* tetragonal Fe-Co-Cu compound Fe3Co2Cu7 (space group P-4m2), at the lattice parameters of Fe3Co2Ni7: DFT (PBEsol) N(E) within ~0.4 eV of E_F 0.867 states/eV per atom, spin polarisation in the vicinity of the Fermi level -61.96 %, largest local magnetic moment (spin contribution) 2.515 Bohr magnetons
* CSn2N4 (space group Pm): HSE06 hybrid DFT computed bandgap 0.99 eV
* tetragonal Cr2OSe (space group P-4m2), ↑↓↑↓ spin stacking of (100) planes: DFT-LDA largest local magnetic moment (spin contribution) 1.941 Bohr magnetons, energy relative to the FM-initialized state -155.4 meV per Cr atom
* La2Y2N3F3 (space group Pm): r2SCAN meta-GGA computed E_g (direct) 2.481 eV
* PbGeSi14 (space group P-42m), +0.8% uniaxial strain along [001]: HSE06 hybrid DFT computed bandgap 0.57 eV
* trigonal ordered Mg0.5Cd0.5Te (space group P3m1): DFT (PBEsol) computed bandgap 1.17 eV
* h-BN (space group P63/mmc), +3% biaxial strain in the (0001) plane: GW (G0W0 from PBE) computed E_g (direct) 4.822 eV; vs experimental value: BN (hexagonal (layered), P63/mmc): smallest direct gap 6.42 eV (film, 300 K, photocurrent excitation spectroscopy)
* CaF2-type cobalt disilicide, biaxially strained by -4.5% in the (001) plane: PET-OMat-S (machine-learned potential) V/N 12.6 Å^3/atom; vs experimental value: unstrained CoSi2 (Fm-3m): volume 12.87 Å³/atom (diffraction)
* BP (space group Fmm2): DFT-LDA V/N 15.9 Å^3/atom; vs experimental value: BP (F-43m): volume 11.68 Å³/atom (diffraction)
* trigonal Mn4Hg2Se5Te (space group P3m1): DFT-LDA (remark: doubtful: it includes the strain energy of another functional's geometry) E_form 0.10 eV per atom
* orthorhombic SnTe (tin telluride) (space group Cmcm), uniaxial [100] strain of -1.5%: DFT-LDA computed bandgap 0.00 eV; vs experimental value: unstrained SnTe (Fm-3m): band gap 0.18 eV
* alpha-quartz silica (space group P3221), P = 1.5 GPa: DFT (PBE) (remark: doubtful) hole conductivity effective mass (directional harmonic mean) 3.309 m0
* rhombohedral SnSSe (space group R3m), uniaxial [1-100] strain of -1.6%: DFT (PBEsol) a 7.420 Å, lattice parameter c 18.36 Å, D_calc 5.174 g/cm^3, mean nearest-neighbour distance 2.614 Å, distance from tin to the closest atom in its first coordination shell 2.570 Å, maximum distance from Sn to its first-shell neighbors 2.712 Å
* orthorhombic Ga3PAs2 (space group Imm2), at the lattice parameters of In3PAs2: GFN1-xTB (tight binding) Voigt–Reuss–Hill shear modulus 24.04 GPa, modulus of elasticity (Hill average) 55.53 GPa, Poisson's ratio (Voigt–Reuss–Hill average) 0.155, longitudinal acoustic velocity (polycrystalline average) 3.874 km s⁻¹, S-wave velocity of the polycrystalline material 2.476 km s⁻¹, elastic-constant Debye temperature T_D 268.3 K
* rhombohedral CdSnS2 (cadmium tin sulfide) (space group R3m), uniaxial [1-100] strain of -0.75%: r2SCAN+rVV10 computed E_g (direct) 0.883 eV
* orthorhombic Ta-Ru-Co compound Ta2Ru3Co3 (space group Pmmm), +6.75% shear deformation between [010] and [100]: DFT (PBE) N(E) within ~0.2 eV of E_F 1.108 states/eV per atom, strain-induced change in total energy 33.12 meV atom⁻¹, shear stress σ_s 11.67 GPa
* tetragonal Ta2O5 (tantalum pentoxide) (space group I4/mmm): RPBE V/N 19.4 Å^3/atom; vs experimental value: Ta2O5 (Pmmm): volume 12.73 Å³/atom (diffraction)
* rhombohedral ordered Ga1.5Al0.5O3 (space group R3), uniaxial [0001] strain of -0.75%: HSE06@PBE computed E_g (direct) 5.232 eV; vs experimental value: Ga1.5Al0.5O3 (alloy, monoclinic beta, C2/m): band gap 5.15 eV (film, XPS energy loss onset)
* hexagonal BaPtSb (barium platinum antimonide) (space group P-6m2): DFT (PBE) V/N 30.4 Å^3/atom
* ZrTi2N3 (space group Immm), +1% biaxial strain in the (001) plane: r2SCAN meta-GGA N(E) within ~0.2 eV of E_F 0.421 states/eV per atom, strain-induced change in total energy 3.598 meV atom⁻¹, mean in-plane stress σ_∥ (positive = tensile) 5.552 GPa
* rhombohedral NiPSe3 (nickel phosphorus triselenide) (space group R3), biaxially strained by +1.5% in the (0001) plane: rev-vdW-DF2 (remark: doubtful: the gap is so narrow that the bands may be inverted) electron effective mass m* 0.59 m0
* 2H-lead iodide (space group P-3m1), biaxially strained by -1.2% in the (0001) plane: MS2 hole conductivity effective mass (directional harmonic mean) 0.659 m0
* monoclinic ZrSn2S6 (zirconium tin sulfide) (space group C2/m), biaxially strained by -2.25% in the (001) plane: HSE06@PBE computed E_g (direct) 2.290 eV
* MnFePt2 (space group I-4m2): RPBE (remark: not the ground state; doubtful: it includes the strain energy of another functional's geometry) E_form -0.24 eV per atom